First-principles data

SevenNet-0+D3(BJ) (machine-learned potential) run on BeAs2 (P21/c), P = 5 GPa (remark: doubtful: it relaxed to a cell whose proportions differ from the given one's by over 8%) finished: average volume per atom = 17.1 Å³ per atom
CHGNet 0.3.0 (machine-learned potential) run on double perovskite strontium nickel tungstate (I4/m), +1% strain applied along the [001] axis finished: average volume per atom = 12.8 Å³ per atom; vs measured: unstrained Sr2NiWO6 (I4/m): volume = 12.22 Å³/atom (diffraction)
PET-OMAD-S (machine-learned potential) run on SrCaCu2As2 (P-3m1) finished: average volume per atom = 20.5 Å³ per atom
PET-OMat-S (machine-learned potential) run on WV2O8 (P1), 30% unlike-species pairs, P1 ordering finished: average volume per atom = 13.2 Å³ per atom
DFT-PBEsol run on Ti2CrN (P63/mmc) finished: average volume per atom = 12.0 Å³ per atom
DFT-HSE06 run on Pd2Sn3 (P63/mmc), -3% biaxial strain in the (10-10) plane finished: average volume per atom = 20.9 Å³ per atom
DFT-PBEsol run on silver gallium selenide (Pmn21) finished: average volume per atom = 24.6 Å³ per atom; vs measured: AgGaSe2 (I-42d): volume = 24.26 Å³/atom (diffraction)
r2SCAN+D3(BJ) run on C6H11NSe5 (P1), P = 8 GPa finished: average volume per atom = 9.8 Å³ per atom
DFT-PBEsol run on Ga2AlB2N5 (R3m) finished: average volume per atom = 9.0 Å³ per atom
DFT-HSE06 run on Cu3Sr2O5 (Cmmm), -1.6% strain applied along the [100] axis finished: average volume per atom = 13.3 Å³ per atom
SevenNet-0 (machine-learned potential) run on HfZrO4 (Pmmm) finished: average volume per atom = 13.0 Å³ per atom
DFT-HSE06 run on InAlSe2 (I-42d), at 2 GPa finished: average volume per atom = 26.1 Å³ per atom
SevenNet-l3i5 (machine-learned potential) run on TaSc6O12 (R-3) finished: average volume per atom = 11.7 Å³ per atom
r2SCAN+rVV10 run on FeYB (P4/nmm) (remark: doubtful: it relaxed to a cell whose proportions differ from the given one's by over 8%) finished: average volume per atom = 15.7 Å³ per atom
DFT (LDA) run on 4H-tin disulfide, P = 8 GPa finished: average volume per atom = 18.9 Å³ per atom
HSE12+SOC run on Ga2ZnCu (Cmcm) finished: average volume per atom = 15.8 Å³ per atom
PET-OMAD-S (machine-learned potential) run on V4TiC5 (R-3m), +2% biaxial strain in the (0001) plane finished: average volume per atom = 9.1 Å³ per atom
DFT-HSE06 run on Al3Pt5 (Pbam) finished: average volume per atom = 14.5 Å³ per atom
SevenNet-0 (machine-learned potential) run on ilmenite NiTiO3 (R-3) finished: average volume per atom = 10.4 Å³ per atom; vs measured: volume = 10.11 Å³/atom (diffraction)
rMS-RPBEl run on SnNiCu2 (P4/mmm), -1.5% strain applied along the [110] axis finished: average volume per atom = 13.4 Å³ per atom; vs measured: unstrained SnNiCu2 (Fm-3m): volume = 13.26 Å³/atom (diffraction)
DFT-PBEsol run on FeCr2S4 (Fd-3m), +0.5% uniaxial strain along [001] finished: average volume per atom = 16.3 Å³ per atom; vs measured: unstrained FeCr2S4 (Fd-3m): volume = 17.83 Å³/atom (diffraction)
SCAN+rVV10 run on Ba5Ga6 (P-6m2) finished: average volume per atom = 29.9 Å³ per atom
DFT-PBEsol run on lead metastannate (R-3) finished: average volume per atom = 16.5 Å³ per atom; vs measured: PbSnO3 (Fd-3m): volume = 15.39 Å³/atom (diffraction)
PET-OMat-S (machine-learned potential) run on GeSiO4 (C2221), +1% biaxial strain in the (010) plane finished: average volume per atom = 15.6 Å³ per atom